With LDA, we obtain for Ag₂SrSi₂ in I4/mmm, #139 a unit-cell parameter a of 4.302 Å, a unit cell dimension c of 10.28 Å, a volumetric mass density of 6.275 g/cc, an avg. NN distance rNN of 2.610 Å and a shortest nearest-neighbor distance of 2.327 Å. Measurements on it find a = 4.38, c = 10.48 Å and a density of 5.94 g/cm³ (ThCr2Si2 type, X-ray density, X-ray diffraction).
Calculations on a (010) slab of anticotunnite rubidium sulfide (10.1 Å thick film) with RPBE (remark: doubtful: it includes the strain energy of another functional's geometry) yield a specific surface energy of 0.2 J/m².
With PW91, we obtain for Al replacing B (next to 2 B, 2 Co, 3 Fe and 2 Ni) in NiCoFe₂B₄ in Pm, #6 (dopant: Al, 12.5%) an electronic density of states near the Fermi level (within about 0.4 eV) of 0.527 states/eV per atom, a spin polarization near the Fermi level of -37.50 %, a total spin moment per cell of 1.959 μB and a maximum local spin moment of 0.912 μB.
With vdW-DF-cx, we obtain for the (11-20) surface of SrMg2CO in P3m1 (5.6 Å film) a work function φ of 2.4 eV.
With LDA, we obtain for a (11-20) film of Al₂Mg (~7 Å thick ({110} of the parent cubic lattice), outermost Al replaced by Sn) an avg. NN distance rNN of 2.828 Å, a height difference Δz between the highest and lowest atoms of 6.083 Å and a minimum distance d_min from a substitution site to any atom in the rest of the slab of 2.842 Å.
Calculations on a (112̄0) slab of bismuth antimonide (BiSb) in R3m, #160 (6.7 Å thick film) with PBE yield an ionization energy of 4.4 eV.
With r2SCAN, we obtain for a neutral Al vacancy in GaAlP2 in I-42d (32-atom cell, from the pure elements) a defect formation enthalpy ΔHf of 5.3 eV.
Calculations on a (110) slab of RhCo in P4/mmm, #123 (7.5 Å thick film) with LDA (remark: doubtful: it includes the strain energy of another functional's geometry) yield a specific surface energy of 3.1 J/m².
With PBE, we obtain for a neutral Al antisite on the Ga site (site 2 of 3) in AlGa₃As₄ in P3m1, #156 (32-atom cell, chemical potentials of the pure elements) a defect formation enthalpy ΔHf of -0.3 eV.
With PBE+D3(BJ), we obtain for Cl replacing O (site 2 of 2) in magnesium orthosilicate (Mg₂SiO₄) in P3̄m1, #164 (1 out of 24) (remark: doubtful: it includes the strain energy of another functional's geometry) a substitution energy E_sub of 5.3 eV.
Calculations on a sheet of HfSe2 in P63/mmc (3 layers) with PBE+D3(BJ) yield a conduction band minimum below the vacuum level of 5.6 eV.
Calculations on N substituting for O (next to 1 Hf and 2 W) in HfW2TiO8 in Cmmm (1 in 16) with r2SCAN (remark: doubtful: the average over energy may be far from the value at the Fermi level itself, and can even change the other way) yield an electronic density of states near the Fermi level (within about 0.4 eV) of 0.367 states/eV per atom.
With PBE+D3(BJ), we obtain for ZrHfBr₂Cl₆ in P1, #1 a volume per atom of 29 A^3/atom.
With r2SCAN, we obtain for a (101̄0) slab of AlSc₂ in P6₃/mmc, #194 (8.4 Å thick film) an avg. NN distance rNN of 2.866 Å, a z_max − z_min of the slab's atomic positions of 7.195 Å and a shortest nearest-neighbor distance of 2.732 Å.
Calculations on a neutral As-site vacancy (site 2 of 5) in Al₃Ga₃As₅Sb in P1, #1 (24 atoms/cell) with revPBE yield a calculated energy gap between occupied and unoccupied states of 0.000 eV.
With MACE-MPA-0 (machine-learned potential), we obtain for In2GaAl2As5 in R3m a GH of 25.66 GPa, a Hill-averaged Young's modulus of 67.63 GPa, an elastic stiffness coefficient c11 of 104.5 GPa, an elastic stiffness coefficient c12 of 43.92 GPa, an elastic stiffness coefficient c13 of 35.74 GPa and an elastic stiffness coefficient c33 of 116.2 GPa.
With PBE, we obtain for WTl₂Cl₆ in Fm3̄m, #225 an electronic density of states near the Fermi level (within about 0.2 eV) of 1.210 states/eV per atom.
Calculations on a sheet of SnGeS₂Se₂ in Pm, #6 (number of layers: 2) with r2SCAN+D3(BJ) (remark: doubtful) yield an ionization energy of 6.5 eV.
With r2SCAN, we obtain for Ag in Fm-3m a volume per atom of 17 A^3/atom. In the lab, Ag (Fm-3m) shows a volume of 17.05 Å³/atom (293 K, diffraction).
With PBE, we obtain for a neutral S antisite on the Mo site in a sheet of W₂MoS₆ (36 atoms/cell) a calculated largest energy gap near the Fermi level of 0.569 eV and a calculated energy gap between occupied and unoccupied states of 0.569 eV.
Calculations on Ta₃PbC₂Ge₂ in Cmm2, #35 with PBE yield a volumetric mass density of 9.389 g/cc, an avg. NN distance rNN of 2.271 Å, a unit-cell parameter a of 6.407 Å, a lattice parameter b of 8.856 Å, a unit cell dimension c of 5.731 Å and an average nearest-neighbor distance around Ta (CN = 2) of 2.035 Å.
Calculations on S substituting for N (next to 1 Al, 1 In and 4 Sc) in AlSc2InN4 in I4/mmm (1 in 16) with LDA (remark: doubtful: it includes the strain energy of another functional's geometry) yield a substitution energy E_sub of 2.0 eV.
Calculations on a (112̄0) slab of α-NaFeO2-type HfSrN₂ in R3̄m, #166 (9.9 Å thick film) with PW91 yield a calculated band gap of 0.7 eV.
With PET-OMat-S (machine-learned potential), we obtain for In replacing Si in manganese silicon nitride (MnSiN₂) in Pna2₁, #33 (1 out of 8) a substitution energy E_sub of 3.4 eV.